Relaxed structures from a DFT study of K on Dy's site in Dy2O3 (Ia-3)

They can include metastable forms and reference structures, such as a clean host or a free molecule. Learned potentials proposed many of the starting structures, and made any amorphous part.

A periodic cell (Dy31KO48, charge -2), relaxed in r2SCAN:
80
Lattice="0 0 -10.5989 0 10.5989 0 10.5989 0 0" pbc="T T T"
Dy 5.302 -0.001 -10.592
Dy 0.001 5.299 -10.592
Dy 5.302 5.298 -10.593
Dy 7.951 7.608 -10.558
Dy 2.65 8.267 -10.561
O 6.773 3.927 -9.554
O 1.5 6.621 -9.553
O 3.783 1.368 -9.544
O 8.921 9.102 -9.338
O 1.051 3.78 -9.223
O 6.336 6.771 -9.208
O 4.327 9.104 -9.211
O 6.623 1.038 -9.093
O 9.35 1.678 -9.098
O 3.937 4.262 -9.093
O 9.219 6.275 -9.098
O 1.496 9.348 -8.915
Dy 5.288 2.638 -8.292
Dy 10.57 7.952 -8.26
Dy 2.303 5.286 -7.955
Dy 8.271 0.031 -7.945
Dy 7.604 5.274 -7.949
Dy 2.993 10.564 -7.944
Dy 10.567 2.648 -7.601
Dy 5.327 7.955 -7.596
O 1.372 1.049 -6.812
O 9.216 4.264 -6.765
O 3.939 6.337 -6.801
O 6.673 9.56 -6.764
O 4.265 1.5 -6.658
O 6.34 3.791 -6.657
O 1.042 6.771 -6.665
O 9.563 9.099 -6.613
O 9.107 1.382 -6.268
O 1.503 3.934 -6.331
O 6.811 6.664 -6.33
O 3.829 9.214 -6.329
Dy 5.3 -0.001 -5.294
Dy 2.64 2.3 -5.308
Dy 7.957 2.997 -5.267
Dy 0.003 5.3 -5.294
Dy 5.303 5.299 -5.293
Dy 2.646 7.602 -5.319
Dy 7.963 8.299 -5.279
Dy 0.003 10.598 -5.293
O 6.772 1.385 -4.259
O 3.793 3.936 -4.256
O 9.101 6.666 -4.256
O 1.497 9.217 -4.318
O 1.041 1.499 -3.971
O 9.562 3.83 -3.922
O 4.264 6.807 -3.93
O 6.339 9.1 -3.928
O 3.929 1.038 -3.822
O 6.666 4.261 -3.784
O 1.387 6.335 -3.822
O 9.233 9.553 -3.771
Dy 5.274 2.643 -2.991
Dy 0.036 7.95 -2.986
Dy 7.609 0.035 -2.643
Dy 2.999 5.325 -2.638
Dy 8.301 5.314 -2.631
Dy 2.333 10.568 -2.64
Dy 0.034 2.647 -2.326
Dy 5.316 7.96 -2.296
O 9.102 1.258 -1.674
O 1.383 4.324 -1.488
O 6.667 6.337 -1.494
O 1.255 8.919 -1.488
O 3.981 9.561 -1.493
O 6.275 1.494 -1.376
O 4.265 3.827 -1.379
O 9.553 6.82 -1.362
O 1.68 1.495 -1.245
O 9.101 3.979 -1.031
O 3.831 6.67 -1.033
O 6.821 9.23 -1.042
Dy 7.953 2.331 -0.025
Dy 2.651 2.991 -0.028
K 10.597 10.595 0.001

A periodic cell (Dy31KO48), relaxed in r2SCAN with forces of up to 0.12 eV/Å left:
80
Lattice="0 0 -10.5989 0 10.5989 0 10.5989 0 0" pbc="T T T"
Dy 2.7 3.034 -10.596
Dy 0.001 5.255 -10.576
Dy 5.339 5.291 -10.592
Dy 7.964 7.643 -10.556
Dy 7.882 2.363 -10.509
Dy 2.824 8.187 -10.384
K 0.287 0.296 -10.224
O 1.503 6.579 -9.58
O 3.773 1.357 -9.537
O 6.788 3.909 -9.533
O 8.991 9.159 -9.405
O 1.052 3.759 -9.21
O 6.353 6.772 -9.208
O 4.395 9.078 -9.21
O 6.578 1.016 -9.114
O 3.966 4.276 -9.065
O 9.212 6.277 -9.121
O 9.285 1.744 -9.045
O 1.588 9.266 -8.921
Dy 5.273 2.635 -8.257
Dy 10.572 7.936 -8.289
Dy 8.271 0.015 -7.955
Dy 2.302 5.276 -7.926
Dy 7.619 5.272 -7.931
Dy 3.017 10.568 -7.903
Dy 10.568 2.674 -7.557
Dy 5.339 7.917 -7.562
O 1.374 1.031 -6.844
O 3.926 6.331 -6.779
O 6.671 9.546 -6.775
O 4.276 1.481 -6.651
O 9.223 4.284 -6.733
O 1.038 6.772 -6.657
O 9.573 9.098 -6.672
O 6.349 3.772 -6.649
O 9.119 1.368 -6.266
O 1.509 3.941 -6.309
O 6.794 6.622 -6.341
O 3.829 9.206 -6.308
Dy 7.939 8.276 -5.358
Dy 2.67 2.322 -5.328
Dy 7.97 2.982 -5.269
Dy 0.02 5.305 -5.267
Dy 5.3 5.277 -5.288
Dy 2.632 7.599 -5.283
Dy 5.311 10.588 -5.292
Dy 10.587 10.592 -5.311
O 6.803 1.351 -4.237
O 3.818 3.914 -4.235
O 9.1 6.683 -4.223
O 1.474 9.188 -4.213
O 1.076 1.537 -4.026
O 9.109 9.506 -3.968
O 9.581 3.812 -3.909
O 4.256 6.779 -3.917
O 6.317 9.076 -3.915
O 3.949 1.036 -3.801
O 6.689 4.248 -3.782
O 1.365 6.368 -3.765
Dy 5.321 2.641 -2.982
Dy 10.466 7.999 -3.048
Dy 2.302 0.083 -2.705
Dy 7.597 10.511 -2.705
Dy 3.001 5.304 -2.641
Dy 8.313 5.27 -2.627
Dy 0.14 2.662 -2.347
Dy 5.274 7.921 -2.29
O 9.657 0.61 -1.862
O 0.03 10.066 -1.933
O 1.39 4.318 -1.486
O 6.687 6.336 -1.503
O 6.449 1.456 -1.398
O 4.322 3.809 -1.364
O 9.598 6.819 -1.356
O 3.713 9.46 -1.422
O 1.786 1.58 -1.273
O 9.133 3.791 -1.084
O 6.728 9.212 -1.066
O 3.844 6.63 -1.008
Dy 5.279 0.027 -0.017

A periodic cell (Dy31KO48, atomic moments summing to 1.7 μB), relaxed in r2SCAN with forces of up to 0.13 eV/Å left:
80
Lattice="0 0 -10.5989 0 10.5989 0 10.5989 0 0" pbc="T T T"
Dy 7.937 7.594 -10.578
Dy 2.669 8.251 -10.573
O 3.778 1.367 -9.56
O 6.769 3.928 -9.561
O 1.499 6.624 -9.558
O 8.928 9.098 -9.333
O 1.04 3.778 -9.234
O 6.337 6.771 -9.218
O 4.311 9.107 -9.222
O 6.625 1.043 -9.101
O 9.332 1.671 -9.101
O 3.929 4.259 -9.103
O 9.219 6.289 -9.109
O 1.499 9.333 -8.932
Dy 5.28 2.651 -8.29
Dy 10.576 7.928 -8.253
Dy 2.31 5.281 -7.95
Dy 8.249 0.027 -7.93
Dy 7.6 5.277 -7.948
Dy 3.001 10.574 -7.941
Dy 10.575 2.661 -7.598
Dy 5.32 7.945 -7.603
O 1.367 1.042 -6.821
O 9.215 4.261 -6.774
O 3.932 6.337 -6.807
O 6.67 9.558 -6.772
O 4.258 1.499 -6.67
O 6.336 3.794 -6.668
O 1.04 6.769 -6.673
O 9.554 9.098 -6.629
O 9.106 1.379 -6.291
O 1.498 3.93 -6.342
O 6.803 6.665 -6.34
O 3.826 9.216 -6.34
Dy 0 -0.001 -5.302
Dy 5.298 0 -5.302
Dy 2.651 2.311 -5.32
Dy 7.944 2.998 -5.281
Dy 5.298 5.299 -5.302
Dy 10.598 5.299 -5.302
Dy 2.653 7.601 -5.324
Dy 7.945 8.286 -5.284
O 6.77 1.383 -4.264
O 3.794 3.933 -4.264
O 9.098 6.668 -4.262
O 1.491 9.22 -4.313
O 1.042 1.499 -3.975
O 9.557 3.829 -3.931
O 4.26 6.804 -3.936
O 6.338 9.1 -3.934
O 3.927 1.04 -3.831
O 6.664 4.261 -3.797
O 1.381 6.338 -3.83
O 9.229 9.557 -3.783
Dy 5.275 2.653 -3.001
Dy 0.021 7.938 -3.006
Dy 7.594 0.023 -2.663
Dy 2.997 5.321 -2.656
Dy 8.286 5.318 -2.654
Dy 2.347 10.572 -2.673
Dy 0.023 2.67 -2.35
Dy 5.316 7.947 -2.313
O 9.097 1.266 -1.673
O 1.377 4.31 -1.495
O 6.667 6.339 -1.501
O 1.265 8.928 -1.502
O 3.971 9.555 -1.503
O 6.286 1.492 -1.382
O 4.26 3.827 -1.385
O 9.557 6.819 -1.371
O 1.668 1.5 -1.27
O 9.097 3.973 -1.047
O 3.828 6.67 -1.043
O 6.819 9.23 -1.044
K -0.001 0 -0.001
Dy 5.298 0 -0.003
Dy 7.926 2.348 -0.029
Dy 2.66 3.003 -0.026
Dy 5.298 5.299 -0.002
Dy 10.598 5.299 -0.002

A periodic cell (Dy31KO48, charge -1, atomic moments summing to 0.8 μB), relaxed in r2SCAN:
80
Lattice="0 0 -10.5989 0 10.5989 0 10.5989 0 0" pbc="T T T"
Dy 5.302 0 -10.593
Dy 0.002 5.299 -10.593
Dy 5.301 5.3 -10.593
Dy 7.944 7.6 -10.567
Dy 2.659 8.26 -10.568
K 0.001 10.597 -10.594
O 6.773 3.929 -9.552
O 1.502 6.623 -9.552
O 3.78 1.368 -9.548
O 8.931 9.101 -9.334
O 1.047 3.779 -9.224
O 6.338 6.772 -9.209
O 4.316 9.105 -9.212
O 6.624 1.041 -9.093
O 9.347 1.669 -9.095
O 3.934 4.261 -9.094
O 9.221 6.286 -9.099
O 1.5 9.343 -8.923
Dy 5.286 2.645 -8.287
Dy 10.577 7.941 -8.253
Dy 8.261 0.029 -7.934
Dy 2.308 5.283 -7.948
Dy 7.603 5.278 -7.944
Dy 3 10.573 -7.937
Dy 10.575 2.655 -7.595
Dy 5.323 7.95 -7.594
O 1.371 1.044 -6.813
O 9.218 4.263 -6.766
O 3.936 6.338 -6.799
O 6.673 9.559 -6.765
O 4.263 1.499 -6.66
O 6.34 3.794 -6.659
O 1.042 6.771 -6.664
O 9.56 9.1 -6.617
O 9.108 1.38 -6.278
O 1.501 3.932 -6.332
O 6.807 6.665 -6.331
O 3.828 9.216 -6.33
Dy 0.002 0 -5.293
Dy 5.302 0 -5.293
Dy 2.648 2.306 -5.309
Dy 7.952 2.998 -5.272
Dy 0.002 5.299 -5.293
Dy 5.301 5.3 -5.293
Dy 2.651 7.601 -5.315
Dy 7.955 8.293 -5.277
O 6.775 1.383 -4.257
O 3.796 3.934 -4.255
O 9.102 6.667 -4.255
O 1.495 9.218 -4.309
O 1.043 1.499 -3.97
O 9.561 3.828 -3.922
O 4.264 6.805 -3.927
O 6.34 9.099 -3.926
O 3.93 1.04 -3.821
O 6.667 4.261 -3.788
O 1.385 6.336 -3.82
O 9.233 9.555 -3.773
Dy 5.28 2.648 -2.992
Dy 0.029 7.943 -2.992
Dy 7.602 0.026 -2.65
Dy 2.342 10.571 -2.653
Dy 3 5.321 -2.642
Dy 8.295 5.315 -2.639
Dy 0.026 2.658 -2.333
Dy 5.317 7.954 -2.299
O 9.102 1.256 -1.664
O 1.382 4.313 -1.487
O 6.669 6.338 -1.493
O 1.258 8.928 -1.492
O 3.978 9.558 -1.493
O 6.287 1.494 -1.373
O 4.265 3.826 -1.377
O 9.556 6.82 -1.362
O 1.671 1.497 -1.251
O 9.101 3.977 -1.034
O 3.829 6.671 -1.034
O 6.824 9.231 -1.038
Dy 7.944 2.34 -0.018
Dy 2.658 2.998 -0.02

A periodic cell (Dy31KO48, charge -2), relaxed in r2SCAN:
80
Lattice="0 0 -10.5989 0 10.5989 0 10.5989 0 0" pbc="T T T"
Dy 7.941 2.291 -10.597
Dy 5.294 5.309 -10.586
Dy 2.65 8.284 -10.586
Dy 5.293 10.569 -10.572
O 3.981 1.509 -9.768
O 6.8 3.918 -9.562
O 1.503 6.622 -9.57
O 9.042 9.213 -9.556
O 4.377 8.922 -9.357
O 9.563 1.491 -9.23
O 1.045 3.792 -9.225
O 6.379 6.758 -9.218
O 1.238 9.402 -9.247
O 6.697 1.029 -9.096
O 3.926 4.284 -9.098
O 9.231 6.316 -9.122
Dy 5.285 2.622 -8.306
Dy 10.584 7.932 -8.301
K 2.93 0 -7.948
Dy 8.296 0 -7.948
Dy 2.306 5.299 -7.948
Dy 7.598 5.299 -7.949
Dy 10.584 2.667 -7.596
Dy 5.286 7.977 -7.59
O 9.231 4.283 -6.776
O 3.926 6.316 -6.799
O 6.697 9.571 -6.799
O 1.239 1.197 -6.652
O 6.379 3.841 -6.679
O 1.044 6.806 -6.672
O 9.563 9.108 -6.667
O 4.377 1.678 -6.539
O 9.045 1.385 -6.341
O 1.504 3.974 -6.327
O 6.801 6.681 -6.336
O 3.981 9.09 -6.129
Dy 5.292 0.031 -5.324
Dy 10.592 0.038 -5.294
Dy 2.651 2.314 -5.308
Dy 7.937 3.007 -5.298
Dy 0.008 5.311 -5.296
Dy 5.295 5.29 -5.311
Dy 2.675 7.606 -5.292
Dy 7.942 8.308 -5.3
O 9.09 6.673 -4.257
O 1.483 9.232 -4.277
O 6.819 1.396 -4.225
O 3.805 3.941 -4.239
O 1.035 1.49 -3.87
O 9.558 3.808 -3.919
O 4.265 6.772 -3.914
O 6.361 9.109 -3.92
O 3.924 1.052 -3.775
O 6.67 4.264 -3.797
O 1.364 6.345 -3.785
O 9.217 9.553 -3.793
Dy 5.299 2.642 -2.984
Dy 10.597 7.961 -3.007
Dy 2.299 0 -2.649
Dy 7.601 0 -2.649
Dy 2.996 5.299 -2.649
Dy 8.294 5.299 -2.649
Dy 10.597 2.638 -2.292
Dy 5.298 7.957 -2.314
O 9.216 1.047 -1.505
O 1.364 4.254 -1.513
O 6.669 6.334 -1.501
O 3.923 9.548 -1.522
O 6.361 1.49 -1.378
O 4.266 3.827 -1.384
O 9.558 6.791 -1.378
O 1.036 9.108 -1.428
O 3.803 6.659 -1.059
O 6.818 9.203 -1.073
O 1.482 1.366 -1.021
O 9.09 3.925 -1.041
Dy 2.675 2.993 -0.007
Dy 0.008 5.287 -0.001
Dy 7.936 7.592 -0.001
Dy 10.59 10.56 -0.005

A periodic cell (Dy31KO48), relaxed in r2SCAN with forces of up to 0.17 eV/Å left:
80
Lattice="0 0 -10.5989 0 10.5989 0 10.5989 0 0" pbc="T T T"
Dy 5.324 5.306 -10.581
Dy 7.944 7.606 -10.596
Dy 5.322 10.581 -10.585
O 3.99 1.517 -9.791
O 6.792 3.931 -9.558
O 9.101 9.212 -9.582
O 1.49 6.8 -9.507
O 4.348 8.913 -9.369
O 9.483 1.568 -9.272
O 1.033 3.837 -9.244
O 6.384 6.768 -9.213
O 6.696 1.025 -9.09
O 3.913 4.301 -9.111
O 9.246 6.336 -9.087
O 0.821 10.131 -8.527
Dy 5.289 2.636 -8.312
Dy 10.524 7.916 -8.212
K 3.146 -0.001 -7.952
Dy 8.325 0 -7.949
Dy 2.299 5.299 -7.948
Dy 7.6 5.299 -7.948
Dy 10.525 2.682 -7.685
Dy 5.29 7.962 -7.585
O 0.826 0.469 -7.368
O 9.246 4.262 -6.81
O 3.913 6.299 -6.785
O 6.697 9.574 -6.807
O 6.384 3.831 -6.684
O 1.033 6.761 -6.652
O 9.484 9.031 -6.625
O 4.35 1.685 -6.528
O 1.49 3.798 -6.389
O 9.101 1.386 -6.316
O 6.791 6.668 -6.338
O 3.99 9.082 -6.106
Dy 5.322 0.018 -5.312
Dy 7.944 2.993 -5.301
Dy 0.01 5.276 -5.284
Dy 5.323 5.293 -5.316
Dy 2.689 7.591 -5.274
Dy 7.916 8.259 -5.282
Dy 10.534 10.525 -5.265
Dy 2.783 2.393 -5.215
O 6.835 1.39 -4.223
O 3.823 3.94 -4.228
O 9.131 6.659 -4.247
O 1.481 9.214 -4.221
O 1.058 1.486 -4.036
O 9.556 3.801 -3.932
O 4.279 6.759 -3.915
O 6.377 9.124 -3.917
O 6.681 4.261 -3.797
O 1.372 6.325 -3.777
O 9.242 9.53 -3.787
O 3.946 1.073 -3.741
Dy 5.348 2.644 -2.95
Dy 0.015 7.931 -2.961
Dy 2.326 0 -2.649
Dy 7.616 0 -2.649
Dy 3.012 5.299 -2.65
Dy 8.297 5.299 -2.649
Dy 0.016 2.669 -2.337
Dy 5.348 7.955 -2.348
O 3.946 9.526 -1.558
O 9.241 1.07 -1.511
O 1.372 4.274 -1.52
O 6.682 6.338 -1.501
O 6.376 1.474 -1.381
O 4.279 3.84 -1.383
O 9.557 6.797 -1.365
O 1.059 9.113 -1.262
O 1.48 1.386 -1.076
O 9.131 3.939 -1.051
O 3.824 6.658 -1.071
O 6.836 9.21 -1.075
Dy 2.782 8.204 -0.084
Dy 10.533 0.074 -0.033
Dy 7.915 2.34 -0.016
Dy 2.689 3.008 -0.024
Dy 0.01 5.323 -0.013

A periodic cell (Dy31KO48, charge +2), relaxed in r2SCAN with forces of up to 0.58 eV/Å left:
80
Lattice="0 0 -10.5989 0 10.5989 0 10.5989 0 0" pbc="T T T"
Dy 5.309 0.002 -10.576
Dy 2.645 8.303 -10.578
O 3.999 1.564 -9.822
O 6.791 3.947 -9.589
O 1.492 6.636 -9.56
O 9.018 9.22 -9.548
O 1.035 3.815 -9.275
O 4.285 9.052 -9.285
O 1.187 9.425 -9.261
O 9.567 1.479 -9.25
O 9.205 6.313 -9.156
O 6.33 6.825 -9.233
O 6.718 1.063 -9.091
O 3.92 4.31 -9.12
Dy 5.297 2.666 -8.351
Dy 10.551 7.903 -8.308
K 2.743 0.29 -8.152
Dy 2.303 5.286 -7.991
Dy 7.564 5.328 -7.996
Dy 8.3 10.598 -7.965
Dy 10.444 2.833 -7.716
Dy 5.301 7.966 -7.712
O 9.187 4.308 -6.845
O 3.89 6.457 -6.809
O 6.592 9.584 -6.805
O 6.357 3.837 -6.704
O 1.011 6.717 -6.673
O 4.297 1.699 -6.572
O 9.546 9.101 -6.644
O 9.297 1.389 -6.372
O 1.443 3.741 -6.423
O 6.766 6.695 -6.389
O 3.526 9.421 -6.072
O 2.471 10.306 -5.709
Dy 5.362 0.152 -5.29
Dy 7.942 3.01 -5.32
Dy 5.307 5.33 -5.334
Dy 10.558 5.269 -5.296
Dy 2.574 7.48 -5.276
Dy 7.883 8.275 -5.321
Dy 2.756 2.391 -5.186
Dy 10.495 10.525 -5.182
O 6.853 1.4 -4.287
O 3.805 3.989 -4.25
O 9.073 6.65 -4.282
O 1.494 9.187 -4.139
O 1.056 1.471 -4.005
O 9.531 3.788 -3.96
O 4.228 6.806 -3.958
O 6.31 9.149 -3.968
O 6.682 4.278 -3.869
O 1.331 6.331 -3.824
O 9.217 9.532 -3.802
O 4.007 1.139 -3.71
Dy 10.527 7.877 -2.963
Dy 5.355 2.712 -2.935
Dy 8.256 5.284 -2.663
Dy 7.581 0.009 -2.64
Dy 2.373 0.062 -2.61
Dy 2.995 5.34 -2.631
Dy 10.588 2.649 -2.345
Dy 5.28 7.977 -2.331
O 9.215 1.053 -1.55
O 1.356 4.268 -1.564
O 6.654 6.351 -1.526
O 1.047 9.099 -1.462
O 3.926 9.566 -1.496
O 6.386 1.505 -1.395
O 4.262 3.879 -1.41
O 9.531 6.799 -1.386
O 1.473 1.378 -1.057
O 9.105 3.926 -1.079
O 3.796 6.7 -1.062
O 6.801 9.22 -1.093
Dy 2.668 3.032 -0.069
Dy 10.538 10.578 -0.063
Dy 7.943 2.316 -0.027
Dy 0.009 5.298 -0.042
Dy 5.277 5.333 -0.026
Dy 7.915 7.616 -0.028

A periodic cell (Dy31KO48, charge +4), relaxed in r2SCAN with forces of up to 0.58 eV/Å left:
80
Lattice="0 0 -10.5989 0 10.5989 0 10.5989 0 0" pbc="T T T"
Dy 5.276 5.269 -10.583
O 1.532 6.666 -9.589
O 9.025 9.233 -9.59
O 6.796 3.949 -9.533
O 3.881 0.244 -9.264
O 9.556 1.517 -9.269
O 1.015 3.849 -9.273
O 1.175 9.382 -9.304
O 6.677 1.081 -9.167
O 6.258 6.844 -9.244
O 4.243 9.43 -9.195
O 3.903 4.023 -9.108
O 9.19 6.337 -9.15
Dy 10.533 7.904 -8.304
Dy 5.363 2.625 -8.2
Dy 8.299 0.027 -7.982
Dy 2.34 5.29 -7.986
Dy 7.59 5.337 -7.962
Dy 10.529 2.757 -7.658
Dy 5.355 7.966 -7.53
K 2.496 10.147 -7.414
O 9.194 4.325 -6.79
O 3.94 6.33 -6.844
O 6.723 9.598 -6.818
O 6.351 3.816 -6.69
O 1.065 6.81 -6.705
O 9.591 9.148 -6.698
O 1.165 1.33 -6.628
O 4.287 1.602 -6.581
O 9.04 1.412 -6.371
O 1.497 4.013 -6.376
O 6.777 6.718 -6.361
O 4.116 8.992 -5.981
Dy 5.343 0.047 -5.308
Dy 10.55 0.067 -5.258
Dy 2.63 2.378 -5.291
Dy 7.957 3.039 -5.295
Dy 5.29 5.309 -5.306
Dy 10.592 5.332 -5.307
Dy 2.664 7.552 -5.253
Dy 7.98 8.309 -5.317
O 6.837 1.414 -4.253
O 9.105 6.696 -4.28
O 1.501 9.251 -4.332
O 3.803 3.964 -4.247
O 1.069 1.504 -3.873
O 9.568 3.827 -3.936
O 4.269 6.745 -3.896
O 6.407 9.121 -3.924
O 3.953 1.081 -3.807
O 6.674 4.284 -3.827
O 1.375 6.337 -3.782
O 9.242 9.567 -3.821
Dy 5.305 2.691 -3.005
Dy 0.005 7.955 -3.027
Dy 2.353 0.009 -2.696
Dy 7.671 0.03 -2.718
Dy 8.286 5.328 -2.674
Dy 3.002 5.312 -2.633
Dy 5.314 7.927 -2.354
Dy 10.597 2.678 -2.334
O 9.24 1.089 -1.533
O 1.386 4.248 -1.475
O 6.644 6.314 -1.49
O 1.088 9.115 -1.46
O 3.985 9.557 -1.501
O 6.393 1.546 -1.414
O 4.227 3.783 -1.362
O 9.541 6.835 -1.402
O 9.112 3.973 -1.073
O 6.867 9.211 -1.127
O 1.546 1.349 -1.021
O 3.806 6.692 -1.012
Dy 5.517 0.003 -0.192
Dy 10.566 0 -0.058
Dy 2.541 3.042 -0.078
Dy 2.601 8.35 -0.061
Dy 7.976 2.387 -0.027
Dy 10.585 5.349 -0.041
Dy 7.922 7.582 -0.026

A periodic cell (Dy31KO48, charge -1, atomic moments summing to 0.8 μB), relaxed in r2SCAN with forces of up to 0.13 eV/Å left:
80
Lattice="0 0 -10.5989 0 10.5989 0 10.5989 0 0" pbc="T T T"
Dy 5.291 5.31 -10.594
Dy 5.299 10.583 -10.585
O 3.98 1.506 -9.765
O 6.8 3.925 -9.563
O 1.497 6.629 -9.569
O 9.066 9.215 -9.563
O 4.362 8.916 -9.345
O 9.566 1.492 -9.232
O 1.046 3.793 -9.223
O 6.368 6.774 -9.219
O 1.253 9.416 -9.245
O 6.701 1.03 -9.104
O 3.927 4.286 -9.106
O 9.223 6.32 -9.113
Dy 5.295 2.635 -8.337
Dy 10.581 7.922 -8.294
K 2.917 0.006 -7.948
Dy 8.302 -0.001 -7.949
Dy 2.309 5.299 -7.949
Dy 7.599 5.3 -7.947
Dy 10.583 2.672 -7.599
Dy 5.293 7.963 -7.568
O 9.222 4.281 -6.782
O 3.925 6.316 -6.791
O 6.7 9.569 -6.796
O 6.364 3.821 -6.679
O 1.047 6.807 -6.673
O 9.567 9.106 -6.668
O 1.249 1.187 -6.65
O 4.368 1.684 -6.551
O 9.058 1.383 -6.341
O 1.496 3.971 -6.326
O 6.8 6.672 -6.333
O 3.981 9.095 -6.128
Dy 5.302 0.015 -5.31
Dy 10.588 0.025 -5.284
Dy 2.629 2.326 -5.285
Dy 7.941 2.999 -5.293
Dy 0.003 5.315 -5.298
Dy 5.288 5.289 -5.303
Dy 2.67 7.6 -5.285
Dy 7.948 8.302 -5.3
O 9.091 6.673 -4.253
O 1.484 9.231 -4.267
O 6.816 1.389 -4.227
O 3.801 3.937 -4.239
O 1.037 1.492 -3.872
O 9.557 3.808 -3.924
O 4.266 6.77 -3.914
O 6.363 9.109 -3.922
O 3.924 1.053 -3.783
O 6.67 4.257 -3.798
O 1.363 6.343 -3.788
O 9.218 9.552 -3.794
Dy 5.299 2.643 -2.981
Dy 10.594 7.952 -3.004
Dy 2.309 0.001 -2.648
Dy 7.605 -0.001 -2.648
Dy 2.994 5.299 -2.649
Dy 8.291 5.298 -2.649
Dy 10.598 2.648 -2.295
Dy 5.3 7.955 -2.317
O 9.222 1.047 -1.503
O 1.364 4.257 -1.51
O 6.671 6.34 -1.5
O 3.926 9.545 -1.518
O 6.364 1.49 -1.377
O 4.266 3.827 -1.384
O 9.558 6.791 -1.373
O 1.037 9.105 -1.421
O 3.804 6.661 -1.061
O 6.818 9.208 -1.068
O 1.484 1.369 -1.029
O 9.092 3.926 -1.044
Dy 7.946 2.298 0
Dy 2.67 2.997 -0.011
Dy 0.006 5.283 0
Dy 7.941 7.596 -0.005
Dy 2.639 8.271 -0.011
Dy 10.588 10.583 -0.019

A periodic cell (Dy31KO48, charge +1, atomic moments summing to 0.9 μB), relaxed in r2SCAN with forces of up to 0.54 eV/Å left:
80
Lattice="0 0 -10.5989 0 10.5989 0 10.5989 0 0" pbc="T T T"
Dy 5.301 0.002 -10.588
Dy 2.623 8.311 -10.572
O 4.021 1.582 -9.844
O 6.795 3.949 -9.594
O 1.493 6.63 -9.556
O 9.007 9.22 -9.543
O 1.035 3.814 -9.272
O 4.296 9.047 -9.304
O 9.561 1.484 -9.243
O 9.208 6.314 -9.158
O 6.339 6.82 -9.235
O 1.186 9.43 -9.215
O 6.713 1.055 -9.093
O 3.922 4.319 -9.115
Dy 5.296 2.66 -8.345
Dy 10.554 7.912 -8.307
K 2.808 0.266 -8.172
Dy 8.297 0.003 -7.965
Dy 2.304 5.287 -7.986
Dy 7.567 5.326 -7.996
Dy 10.45 2.823 -7.711
Dy 5.304 7.97 -7.727
O 9.199 4.306 -6.844
O 3.893 6.471 -6.817
O 6.588 9.586 -6.803
O 6.375 3.855 -6.704
O 1.009 6.715 -6.67
O 4.331 1.714 -6.565
O 9.527 9.096 -6.645
O 9.293 1.388 -6.37
O 1.449 3.738 -6.418
O 6.767 6.7 -6.388
O 3.497 9.467 -6.058
O 2.448 10.404 -5.748
Dy 5.352 0.16 -5.296
Dy 7.938 3.013 -5.324
Dy 5.308 5.325 -5.344
Dy 10.566 5.27 -5.287
Dy 2.567 7.499 -5.272
Dy 7.88 8.271 -5.315
Dy 2.77 2.374 -5.194
Dy 10.509 10.507 -5.186
O 6.852 1.404 -4.284
O 3.805 3.987 -4.251
O 9.076 6.648 -4.28
O 1.45 9.15 -4.166
O 1.045 1.468 -4.005
O 9.53 3.787 -3.956
O 4.227 6.81 -3.959
O 6.309 9.148 -3.965
O 6.68 4.282 -3.865
O 1.335 6.32 -3.821
O 9.21 9.533 -3.802
O 3.999 1.13 -3.703
Dy 10.547 7.897 -2.958
Dy 5.348 2.707 -2.94
Dy 8.263 5.286 -2.656
Dy 2.338 0.023 -2.619
Dy 7.585 0.009 -2.639
Dy 2.993 5.34 -2.631
Dy 10.589 2.634 -2.34
Dy 5.274 7.979 -2.328
O 1.357 4.263 -1.564
O 9.217 1.044 -1.54
O 6.649 6.348 -1.527
O 3.916 9.562 -1.508
O 6.389 1.509 -1.402
O 4.264 3.88 -1.411
O 9.526 6.787 -1.389
O 1.031 9.104 -1.436
O 1.476 1.373 -1.06
O 9.109 3.916 -1.077
O 3.788 6.699 -1.058
O 6.802 9.216 -1.099
Dy 2.671 3.026 -0.066
Dy 7.945 2.309 -0.023
Dy 0.003 5.304 -0.044
Dy 5.278 5.332 -0.022
Dy 7.925 7.61 -0.032
Dy 10.56 10.549 -0.043
